Experiment gives TaP (I41md) a band gap of 0 eV (metallic, no gap). rhombohedral TaP (space group R3m, No. 160) was studied in hybrid DFT (HSE06), where its theoretical band-gap energy equals 0.00 eV.
Within SevenNet-l3i5 (machine-learned potential), hexagonal AgZn2Lu3Li3 (space group P-62m, No. 189) is found to have a heat of formation of -0.24 eV/atom.
rhombohedral LaCsTeSe (space group R3m, No. 160) was studied in evGW0@PBEsol, where its theoretical lowest direct band-gap energy E_dir equals 3.375 eV.
Within DFT-PBEsol, SrMgAgSi2 (space group I-4m2) is found to have an elastic tensor component C33 of 135.3 GPa, an elastic tensor component C44 of 58.91 GPa, a polarization-averaged intraband plasma energy of 4.271 eV, a Drude plasma frequency for light polarized in the basal plane of 4.423 eV, an unscreened plasma frequency along c of 3.951 eV and an orientation-averaged ρλ product of 22.24 10⁻¹⁶ Ω m².
Ti2N (space group P-3m1) (+3.6% shear strain between [11-20] and [1-100]) was studied in hybrid DFT (HSE06), where its lowest optical phonon frequency at Γ (imaginary shown as negative) equals 187.9 cm^-1.
orthorhombic HgAt2 (space group Cmc21, No. 36) was studied in PET-MAD-S 1.6+D3(BJ) (machine-learned potential) (remark: doubtful: it relaxed to a cell whose proportions differ from the given one's by over 8%), where its volume equals 43.0 A^3/atom.
Within r²SCAN+D3(BJ), tetragonal ordered Ta0.5Nb1.5Se (space group P4mm, No. 99) (+3% biaxial strain in the (001) plane, other dimensions held) (remark: without LO-TO splitting) is found to have an ω_max(Γ) of 256 cm^-1.
CrFe4Pt (space group F-43m) was studied in HSEsol, where its volume equals 13.3 A^3/atom.
Within hybrid DFT (HSE06), orthorhombic HgZn3S3Te (space group Pmm2, No. 25) (on the lattice of Cd3HgS3Te) is found to have a theoretical lowest direct band-gap energy E_dir of 0.704 eV.
Experiment gives GeS2 (I-42d) a volume of 22.88 Å³/atom (diffraction). orthorhombic GeS2 (space group Ibam, No. 72) was studied in DFT (LDA), where its volume equals 23.7 A^3/atom.
Within DFT (r2SCAN), Cs2CdZrO4 (space group I-4) is found to have a heat of formation of -2.25 eV/atom.
SrSnO3 (space group Cmcm) was studied in DFT (r2SCAN), where its lowest optical phonon frequency at Γ (imaginary shown as negative) equals 93.47 cm^-1, its average high-frequency dielectric constant equals 3.938 and its static refractive index n(0) averaged over directions equals 1.984.
rhombohedral CdCaO2 (space group R-3m, No. 166) was studied in WC (remark: doubtful: it includes the strain energy of another functional's geometry), where its heat of formation equals -2.07 eV/atom.
tetragonal Sn2AuCuSb2 (space group P-4m2, No. 115) was studied in DFT-PBEsol, where its volume equals 24.0 A^3/atom.
Within DFT-PBEsol, tetragonal SnCu2Ag (space group P4mm, No. 99) is found to have a volume of 15.8 A^3/atom.
Within hybrid DFT (HSE06), orthorhombic NiCuBa2Ge6 (space group Amm2, No. 38) (on the lattice of Ba2CuAgGe6) is found to have a theoretical band-gap energy of 0.00 eV.